{"formula": "cubic ZrRe24Ga4", "sg": "I-43m, No. 217", "xc": "r2SCAN meta-GGA", "shear elastic modulus [GPa]": 82, "elastic modulus (E) [GPa]": 226}
{"formula": "tetragonal BiSc2O2", "sg": "I4/mmm, No. 139", "xc": "r2SCAN meta-GGA", "shear elastic modulus [GPa]": 36, "elastic modulus (E) [GPa]": 94}
{"formula": "trigonal CoFeV5N7", "sg": "P3m1, No. 156", "xc": "r2SCAN meta-GGA", "shear elastic modulus [GPa]": 211, "elastic modulus (E) [GPa]": 509}
{"formula": "Nb5Se4", "sg": "I4/m", "xc": "r2SCAN meta-GGA", "shear elastic modulus [GPa]": 55, "elastic modulus (E) [GPa]": 143}
{"formula": "orthorhombic Ca4Cr3VO16", "sg": "C222, No. 21", "xc": "r2SCAN+U", "shear elastic modulus [GPa]": 26, "elastic modulus (E) [GPa]": 71}
{"formula": "CdZn3As4O14", "sg": "P21", "xc": "r2SCAN meta-GGA", "shear elastic modulus [GPa]": 38, "elastic modulus (E) [GPa]": 100}
{"formula": "orthorhombic BaIrGe3", "sg": "Cmcm, No. 63", "xc": "r2SCAN meta-GGA", "shear elastic modulus [GPa]": 38, "elastic modulus (E) [GPa]": 97}
{"formula": "orthorhombic Zr3NbMoMnGe3", "sg": "P212121, No. 19", "xc": "r2SCAN meta-GGA", "shear elastic modulus [GPa]": 81, "elastic modulus (E) [GPa]": 204}
{"formula": "cubic Cu3CdO4", "sg": "Pm-3n, No. 223", "xc": "r2SCAN+U", "shear elastic modulus [GPa]": 52, "elastic modulus (E) [GPa]": 143}
{"formula": "Cs2Ba3Au18", "sg": "R-3m", "xc": "r2SCAN+rVV10", "shear elastic modulus [GPa]": 17, "elastic modulus (E) [GPa]": 45}
{"formula": "triclinic CoSc9Ga2Ta3Nb9O48", "sg": "P1, No. 1", "xc": "r2SCAN meta-GGA", "shear elastic modulus [GPa]": 73, "elastic modulus (E) [GPa]": 195}
{"formula": "AgBi5Se8", "sg": "F-43m", "xc": "r2SCAN+rVV10", "shear elastic modulus [GPa]": 6, "elastic modulus (E) [GPa]": 19}
{"formula": "monoclinic Ag7Ga6Te13", "sg": "C2, No. 5", "xc": "r2SCAN meta-GGA", "shear elastic modulus [GPa]": 15, "elastic modulus (E) [GPa]": 41}
{"formula": "tetragonal SnTe", "sg": "I4/m, No. 87", "xc": "r2SCAN+rVV10", "shear elastic modulus [GPa]": 15, "elastic modulus (E) [GPa]": 39, "measured": "SnTe (Fm-3m): shear modulus 20.8 GPa (isotropic average of measured elastic constants), Young's modulus 51.2 GPa (ultrasonic pulse echo)"}
{"formula": "orthorhombic YTh2GeSi4", "sg": "Amm2, No. 38", "xc": "r2SCAN meta-GGA", "shear elastic modulus [GPa]": 56, "elastic modulus (E) [GPa]": 140}
{"formula": "trigonal Zr27O11", "sg": "P321, No. 150", "xc": "r2SCAN meta-GGA", "shear elastic modulus [GPa]": 67, "elastic modulus (E) [GPa]": 176}
{"formula": "hexagonal Zr4Ti3Ge2C6", "sg": "P63/mmc, No. 194", "xc": "DFT (PBEsol)", "shear elastic modulus [GPa]": 132, "elastic modulus (E) [GPa]": 323}
{"formula": "monoclinic Ta8Mo4AsSe23", "sg": "Cm, No. 8", "xc": "r2SCAN+rVV10", "shear elastic modulus [GPa]": 30}
{"formula": "hexagonal Zn3Be4O7", "sg": "P63, No. 173", "xc": "r2SCAN meta-GGA", "shear elastic modulus [GPa]": 88, "elastic modulus (E) [GPa]": 228}
{"formula": "CuAl2O4", "sg": "Imma", "xc": "r2SCAN+U", "shear elastic modulus [GPa]": 105, "elastic modulus (E) [GPa]": 271}
{"formula": "A-type Nd2O3", "xc": "r2SCAN meta-GGA", "shear elastic modulus [GPa]": 48, "elastic modulus (E) [GPa]": 128}
{"formula": "orthorhombic Al6Zr20N15", "sg": "Amm2, No. 38", "xc": "DFT (PBEsol)", "shear elastic modulus [GPa]": 117, "elastic modulus (E) [GPa]": 292}
{"formula": "tetragonal CuAlP4", "sg": "P41, No. 76", "xc": "r2SCAN meta-GGA", "shear elastic modulus [GPa]": 51, "elastic modulus (E) [GPa]": 129}
{"formula": "TiO2", "sg": "Pbcn", "xc": "r2SCAN meta-GGA", "shear elastic modulus [GPa]": 110, "elastic modulus (E) [GPa]": 280, "measured": "TiO2 (phase not stated): Young's modulus 283 GPa (298 K, isotropic average from single-crystal elastic constants); TiO2 (rutile, P42/mnm): shear modulus 111 GPa"}